LaGe5 (lanthanum germanide) (space group No. 71)
functional: r2SCAN
Eliashberg coupling constant λ: 1.09
percentage of the electron-phonon coupling constant λ from the three lowest branches: 43 %
superconducting critical temperature Tc: 7.7 K
superconducting critical temperature Tc (anisotropic calculation): 8.0 K
McMillan Tc: 7.8 K
superconducting transition temperature from the Allen–Dynes formula: 8.4 K
experiment: superconducting temperature = 7 K (by magnetic susceptibility and resistivity, on a powder)

ZrRhSi (zirconium rhodium silicide) (space group No. 62)
functional: r2SCAN
Eliashberg coupling constant λ: 0.58
percentage of the electron-phonon coupling constant λ from the three lowest branches: 20 %
superconducting critical temperature Tc: 2.7 K
superconducting critical temperature Tc (anisotropic calculation): 2.9 K
McMillan Tc: 3.0 K
superconducting transition temperature from the Allen–Dynes formula: 3.1 K
experiment: superconducting temperature = 10.5 K (Co2P type)

MgPtZn2 intermetallic (space group No. 139)
functional: r2SCAN
Eliashberg coupling constant λ: 0.30
percentage of the electron-phonon coupling constant λ from the three lowest branches: 64 %
superconducting critical temperature Tc: 0.00 K
superconducting critical temperature Tc (anisotropic calculation): 0.00 K
phonon-enhanced Sommerfeld coefficient: 2.6 mJ/(K² mol of formula units)
spin-summed Fermi-level DOS: 0.21 per eV per atom

SrGa4 (space group I4/mmm)
functional: r2SCAN
Eliashberg coupling constant λ: 0.34
percentage of the electron-phonon coupling constant λ from the three lowest branches: 38 %
superconducting critical temperature Tc: 0.00 K
superconducting critical temperature Tc (anisotropic calculation): 0.00 K
phonon-enhanced Sommerfeld coefficient: 2.7 mJ/(K² mol of formula units)
spin-summed Fermi-level DOS: 0.17 per eV per atom

Hf2PdSb3 (space group P-4m2)
functional: r2SCAN
Eliashberg coupling constant λ: 0.59
percentage of the electron-phonon coupling constant λ from the three lowest branches: 28 %
superconducting critical temperature Tc: 1.7 K
superconducting critical temperature Tc (anisotropic calculation): 1.8 K
McMillan Tc: 1.8 K
superconducting transition temperature from the Allen–Dynes formula: 1.9 K

TaNb2Mo3 intermetallic (space group No. 123)
functional: PBEsol + SOC
Eliashberg coupling constant λ: 0.26
percentage of the electron-phonon coupling constant λ from the three lowest branches: 20 %
superconducting critical temperature Tc: 0.00 K
superconducting critical temperature Tc (anisotropic calculation): 0.00 K
phonon-enhanced Sommerfeld coefficient: 9.8 mJ/(K² mol of formula units)
spin-summed Fermi-level DOS: 0.55 per eV per atom

Hf4AlAs (hafnium aluminum arsenide) (space group No. 97)
functional: PBEsol + SOC
Eliashberg coupling constant λ: 0.22
percentage of the electron-phonon coupling constant λ from the three lowest branches: 23 %
superconducting critical temperature Tc: 0.00 K
superconducting critical temperature Tc (anisotropic calculation): 0.00 K
phonon-enhanced Sommerfeld coefficient: 5.8 mJ/(K² mol of formula units)
spin-summed Fermi-level DOS: 0.34 per eV per atom

Ir5Sn7 intermetallic (space group No. 107)
functional: r2SCAN
Eliashberg coupling constant λ: 0.39
percentage of the electron-phonon coupling constant λ from the three lowest branches: 28 %
superconducting critical temperature Tc: 0.17 K
superconducting critical temperature Tc (anisotropic calculation): 0.26 K
McMillan Tc: 0.20 K
superconducting transition temperature from the Allen–Dynes formula: 0.20 K

Ba3Ga2Al3 intermetallic (space group No. 194)
functional: r2SCAN
Eliashberg coupling constant λ: 0.61
percentage of the electron-phonon coupling constant λ from the three lowest branches: 12 %
superconducting critical temperature Tc: 1.9 K
superconducting critical temperature Tc (anisotropic calculation): 1.9 K
McMillan Tc: 2.3 K
superconducting transition temperature from the Allen–Dynes formula: 2.3 K

Ca3Pd7Zn2 intermetallic (space group No. 166)
functional: r2SCAN
Eliashberg coupling constant λ: 0.17
percentage of the electron-phonon coupling constant λ from the three lowest branches: 19 %
superconducting critical temperature Tc: 0.00 K
superconducting critical temperature Tc (anisotropic calculation): 0.00 K
phonon-enhanced Sommerfeld coefficient: 11 mJ/(K² mol of formula units)
spin-summed Fermi-level DOS: 0.33 per eV per atom

SrGa2 intermetallic (space group No. 191)
functional: r2SCAN
Eliashberg coupling constant λ: 0.35
percentage of the electron-phonon coupling constant λ from the three lowest branches: 45 %
superconducting critical temperature Tc: 0.00 K
superconducting critical temperature Tc (anisotropic calculation): 0.16 K
phonon-enhanced Sommerfeld coefficient: 3.7 mJ/(K² mol of formula units)
spin-summed Fermi-level DOS: 0.39 per eV per atom

P2Sc3Te (space group No. 194)
functional: PBEsol + SOC
Eliashberg coupling constant λ: 0.13
percentage of the electron-phonon coupling constant λ from the three lowest branches: 5 %
superconducting critical temperature Tc: 0.00 K
superconducting critical temperature Tc (anisotropic calculation): 0.00 K
phonon-enhanced Sommerfeld coefficient: 4.3 mJ/(K² mol of formula units)
spin-summed Fermi-level DOS: 0.27 per eV per atom

Sn2Se3 (tin selenide) (space group No. 164)
functional: PBEsol + SOC
Eliashberg coupling constant λ: 0.72
percentage of the electron-phonon coupling constant λ from the three lowest branches: 42 %
superconducting critical temperature Tc: 2.7 K
superconducting critical temperature Tc (anisotropic calculation): 3.0 K
McMillan Tc: 3.0 K
superconducting transition temperature from the Allen–Dynes formula: 3.1 K

La2Mg4RuAg (space group Amm2)
functional: r2SCAN
Eliashberg coupling constant λ: 0.48
percentage of the electron-phonon coupling constant λ from the three lowest branches: 32 %
superconducting critical temperature Tc: 0.62 K
superconducting critical temperature Tc (anisotropic calculation): 0.71 K
McMillan Tc: 0.73 K
superconducting transition temperature from the Allen–Dynes formula: 0.74 K

Zr3O (space group P6322)
functional: r2SCAN
Eliashberg coupling constant λ: 0.75
percentage of the electron-phonon coupling constant λ from the three lowest branches: 31 %
superconducting critical temperature Tc: 5.9 K
superconducting critical temperature Tc (anisotropic calculation): 6.0 K
McMillan Tc: 6.5 K
superconducting transition temperature from the Allen–Dynes formula: 6.7 K

Sr2IrPt3Al4 intermetallic (space group No. 115)
functional: r2SCAN
Eliashberg coupling constant λ: 0.33
percentage of the electron-phonon coupling constant λ from the three lowest branches: 33 %
superconducting critical temperature Tc: 0.00 K
superconducting critical temperature Tc (anisotropic calculation): 0.00 K
phonon-enhanced Sommerfeld coefficient: 13 mJ/(K² mol of formula units)
spin-summed Fermi-level DOS: 0.41 per eV per atom

TmIrSn (space group P-62m)
functional: r2SCAN
Eliashberg coupling constant λ: 0.61
percentage of the electron-phonon coupling constant λ from the three lowest branches: 37 %
superconducting critical temperature Tc in the absence of 4f moments: 1.5 K
superconducting critical temperature Tc in anisotropic theory with 4f magnetism ignored: 2.7 K
McMillan estimate of Tc with the 4f electrons treated as non-magnetic: 1.8 K
superconducting transition temperature from the Allen–Dynes equation without 4f moments: 1.8 K

HoZn2 (space group Imma)
functional: r2SCAN
Eliashberg coupling constant λ: 0.45
percentage of the electron-phonon coupling constant λ from the three lowest branches: 30 %
superconducting critical temperature Tc in the absence of 4f moments: 0.45 K
superconducting critical temperature Tc in anisotropic theory with 4f magnetism ignored: 0.46 K
McMillan estimate of Tc with the 4f electrons treated as non-magnetic: 0.51 K
superconducting transition temperature from the Allen–Dynes equation without 4f moments: 0.52 K

HfZr3C4 (hafnium zirconium carbide) (space group No. 221)
functional: PBEsol + SOC
Eliashberg coupling constant λ: 0.16
percentage of the electron-phonon coupling constant λ from the three lowest branches: 10 %
superconducting critical temperature Tc: 0.00 K
superconducting critical temperature Tc (anisotropic calculation): 0.00 K
phonon-enhanced Sommerfeld coefficient: 2.8 mJ/(K² mol of formula units)
spin-summed Fermi-level DOS: 0.13 per eV per atom

Nb (space group Cccm)
functional: r2SCAN
Eliashberg coupling constant λ: 0.90
percentage of the electron-phonon coupling constant λ from the three lowest branches: 36 %
superconducting critical temperature Tc: 6.3 K
superconducting critical temperature Tc (anisotropic calculation): 6.4 K
McMillan Tc: 6.6 K
superconducting transition temperature from the Allen–Dynes formula: 7.0 K
experiment: Nb (Im-3m): electron–phonon coupling constant = 1.03 (tunnelling, fully oxidized Al barrier junction, conventional tunnel junction), superconducting temperature = 9.26 K (zero magnetic field)

Zr3InN (zirconium indium nitride) (space group No. 63)
functional: r2SCAN
Eliashberg coupling constant λ: 0.34
percentage of the electron-phonon coupling constant λ from the three lowest branches: 19 %
superconducting critical temperature Tc: 0.00 K
superconducting critical temperature Tc (anisotropic calculation): 0.00 K
phonon-enhanced Sommerfeld coefficient: 7.3 mJ/(K² mol of formula units)
spin-summed Fermi-level DOS: 0.46 per eV per atom

YNiGe2 (yttrium nickel germanide) (space group No. 63)
functional: r2SCAN
Eliashberg coupling constant λ: 0.51
percentage of the electron-phonon coupling constant λ from the three lowest branches: 25 %
superconducting critical temperature Tc: 1.2 K
superconducting critical temperature Tc (anisotropic calculation): 1.5 K
McMillan Tc: 1.3 K
superconducting transition temperature from the Allen–Dynes formula: 1.4 K

Ni2Pd (space group I4/mmm)
functional: PBEsol
EPC constant λ for minority-spin electrons: 0.43
λtr (minority spin): 0.47

Co4Pt intermetallic (space group No. 87)
functional: PBEsol
EPC constant λ for minority-spin electrons: 0.77
λtr (minority spin): 0.81